Computed values

## Hf5S6Se2Te2 [Cm]
r²SCAN+D3(BJ) results
lattice constant a: 22.74 Å
lattice constant b: 3.723 Å
lattice constant c: 9.191 Å

## aluminium tetraoxycarbide [Cmc21], Ge_C, 1 in 6
r²SCAN results
lattice constant a: 5.813 Å
lattice constant b: 8.611 Å
lattice constant c: 9.243 Å
mean distance from the doped site to its 4 nearest neighbours: 2.278 Å
change in volume per atom: 3.839 %

## inverse trirutile Cr2TeO6
HSE results
lattice constant a: 4.542 Å
lattice constant c: 9.019 Å
density: 5.846 g/cm³
mean distance to the nearest neighbour: 1.931 Å
shortest distance between two atoms: 1.916 Å
experiment: a = 4.545, c = 8.995 Å (4 K, neutron powder diffraction)

## PtV2Si2 [P4/mbm], Mo_V, 1 in 12
GGA-PBEsol results
lattice constant a: 6.190 Å
lattice constant c: 3.472 Å
mean distance from the doped site to its 6 nearest neighbours: 2.547 Å
change in volume per atom: 0.595 %

## Fe2CrV [F-43m], Nb_Cr, 1 in 8
GGA-PBEsol results
lattice constant a: 5.666 Å
mean distance from the doped site to its 8 nearest neighbours: 2.517 Å
change in volume per atom: 1.809 %

## Al2HfSr3O9 [P-3m1], Ga_Al, 25% Ga
r²SCAN results
lattice constant a: 5.535 Å
lattice constant c: 6.819 Å
mean distance from the doped site to its 6 nearest neighbours: 1.963 Å
change in volume per atom: 1.414 %

## Ag6YMg5 [P2/m]
r²SCAN results
lattice constant a: 4.798 Å
lattice constant b: 6.717 Å
lattice constant c: 7.524 Å
β of the conventional cell: 108.2 °

## Si3C [P-1]
GGA-PBEsol results
lattice constant a: 3.355 Å
lattice constant b: 6.046 Å
lattice constant c: 11.70 Å